{"formula": "KCoF3", "sg": "P4/mmm", "xc": "r2SCAN+rVV10", "density of states within about 0.4 eV of the Fermi level [states/eV per atom]": 0.697, "largest spin moment on one atom [μB]": 2.731, "observed": "ordered moment = 3.33 μB (powder, for Co, neutron diffraction)"}